According to SCAN+rVV10, rhombohedral TaNbRuCo3 intermetallic in R3m, no. 160 has an average DOS within approximately ±0.2 eV of the Fermi level of 0.887 states/eV per atom, a DOS spin polarization near EF of 8.53 % and a largest local magnetic moment (spin contribution) of 1.472 μB.
At the DFT (r2SCAN) level, hexagonal LaCuPb intermetallic in P6_3mc, no. 186 (cell parameters taken from DyCuPb) shows an average DOS within approximately ±0.2 eV of the Fermi level of 0.155 states/eV per atom.
According to r²SCAN+rVV10, rhombohedral Pb2SiC in R3m, no. 160 (P = 1.5 GPa) has an average DOS within approximately ±0.2 eV of the Fermi level of 0.286 states/eV per atom.
According to optB88-vdW, tetragonal Nb2MoRu4Ag intermetallic in P4/mmm, no. 123 (under biaxial strain of -1% in the (001) plane) has an average DOS within approximately ±0.2 eV of the Fermi level of 0.859 states/eV per atom.
According to MN15-L, rhombohedral CoPd intermetallic in R-3m, no. 166 (P = 9 GPa) has an average DOS within approximately ±0.2 eV of the Fermi level of 0.855 states/eV per atom, an average electron speed at the Fermi level of 4.272 10⁵ m/s, a DOS spin polarization near EF of -74.98 % and a largest local magnetic moment (spin contribution) of 2.174 μB. Measurements on Co0.5Pd0.5 (alloy, Fm-3m) at ambient pressure find an ordered moment of 1.97 μB (for Co, magnetic diffuse neutron scattering).
At the DFT-PBEsol level, orthorhombic MoIr2Co intermetallic in Cmcm, no. 63 shows an average DOS within approximately ±0.2 eV of the Fermi level of 0.863 states/eV per atom.
According to vdW-DF3-opt1, cubic CuAg7 intermetallic in Fm-3m, no. 225 (under biaxial strain of +2% in the (100) plane) has an average DOS within approximately ±0.2 eV of the Fermi level of 0.277 states/eV per atom.
At the DFT-PBEsol level, Cd2Gd in Fd-3m (on the lattice of Mg2Gd) shows an average DOS within approximately ±0.2 eV of the Fermi level of 1.505 states/eV per atom, a DOS spin polarization near EF of -11.99 % and a largest local magnetic moment (spin contribution) of 6.887 μB.
At the hybrid DFT (HSE06) level, tetragonal SrMg2Ag4 intermetallic in I4/mmm, no. 139 (+3% uniaxial deformation along [110]) (remark: doubtful) shows an average DOS within approximately ±0.2 eV of the Fermi level of 0.222 states/eV per atom.
According to DFT-PBEsol, orthorhombic MnFe3PtNi3 intermetallic in Imm2, no. 44 (under biaxial strain of -0.5% in the (001) plane) has an average DOS within approximately ±0.2 eV of the Fermi level of 1.000 states/eV per atom, a DOS spin polarization near EF of 10.64 %, a largest local magnetic moment (spin contribution) of 2.604 μB, a strain energy of 0.494 meV per atom and a direction-averaged in-plane stress σip (positive for tension) of -1.370 GPa.
At the hybrid DFT (HSE06) level, trigonal Zr6Ge2N in P-31m, no. 162 (under biaxial strain of -2% in the (11-20) plane) shows an average DOS within approximately ±0.2 eV of the Fermi level of 0.473 states/eV per atom, a strain energy of 5.082 meV per atom and a direction-averaged in-plane stress σip (positive for tension) of -2.560 GPa.
At the SOGGA level, Ta4C5 in I4/m (on the lattice of Ta4N5) shows an average DOS within approximately ±0.2 eV of the Fermi level of 0.369 states/eV per atom.
At the AM05 level, rhombohedral lead zinc telluride PbZnTe2 in R-3m, no. 166 (P = 1 GPa) shows an average DOS within approximately ±0.2 eV of the Fermi level of 0.204 states/eV per atom and an average electron speed at the Fermi level of 5.639 10⁵ m/s.
According to vdW-DF3-opt1, Ta3VIr2 in Fmm2 has an average DOS within approximately ±0.2 eV of the Fermi level of 0.922 states/eV per atom.
At the DFT-PBEsol level, monoclinic YAg5 intermetallic in C2/m, no. 12 (cell parameters taken from ScAg5) shows an average DOS within approximately ±0.2 eV of the Fermi level of 0.407 states/eV per atom, a G_VRH of 33.15 GPa, an E_VRH of 92.01 GPa, a VRH Poisson's ratio of 0.388, a longitudinal wave velocity of the polycrystalline aggregate of 4.237 km/s and a S-wave velocity of the polycrystalline material of 1.813 km/s.
According to DFT-PBEsol, orthorhombic niobium boride Nb2B3 in Cmcm, no. 63 has an average DOS within approximately ±0.2 eV of the Fermi level of 0.269 states/eV per atom.
At the r²SCAN-L level, orthorhombic Fe2Rh3Pt2Ni intermetallic in Pmm2, no. 25 (cell parameters taken from Fe2Co3Pt2Ni) (remark: doubtful) shows an average DOS within approximately ±0.2 eV of the Fermi level of 1.146 states/eV per atom.
At the mBEEF level, hexagonal Sc3CoAl intermetallic in P6_3/mmc, no. 194 (cell parameters taken from Sc3CoIn) shows an average DOS within approximately ±0.2 eV of the Fermi level of 0.883 states/eV per atom.
At the mBEEF level, monoclinic Ni3AlZn2Ga intermetallic in C2/m, no. 12 shows an average DOS within approximately ±0.2 eV of the Fermi level of 0.496 states/eV per atom.
At the vdW-DF2 level, hexagonal nickel cobalt germanide NiCo6Ge in P-6m2, no. 187 (under biaxial strain of -0.75% in the (0001) plane) shows an average DOS within approximately ±0.2 eV of the Fermi level of 1.306 states/eV per atom, a DOS spin polarization near EF of -71.51 %, a largest local magnetic moment (spin contribution) of 1.511 μB, a strain energy of 1.272 meV per atom and a direction-averaged in-plane stress σip (positive for tension) of -2.385 GPa.
According to DFT-PBEsol, orthorhombic Rh3Zn intermetallic in Imm2, no. 44 (under biaxial strain of +1.5% in the (100) plane, other dimensions fixed) has an average DOS within approximately ±0.2 eV of the Fermi level of 0.740 states/eV per atom, an average electron speed at the Fermi level of 3.969 10⁵ m/s, a strain energy of 9.977 meV per atom and a direction-averaged in-plane stress σip (positive for tension) of 8.051 GPa.
According to DFT (LDA), tetragonal MgSnBi2 intermetallic in P4/mmm, no. 123 (cell parameters taken from CdSnBi2) (remark: doubtful) has an average DOS within approximately ±0.2 eV of the Fermi level of 0.541 states/eV per atom and an average electron speed at the Fermi level of 7.367 10⁵ m/s.
At the DFT (r2SCAN) level, trigonal Mg2Sn4CN in P-3m1, no. 164 shows an average DOS within approximately ±0.2 eV of the Fermi level of 0.407 states/eV per atom.
According to vdW-DF2, tetragonal Hf2Pt2Co2ZnGa in P-4m2, no. 115 (P = 4.5 GPa) has an average DOS within approximately ±0.2 eV of the Fermi level of 0.657 states/eV per atom, a DOS spin polarization near EF of -20.25 % and a largest local magnetic moment (spin contribution) of 0.926 μB.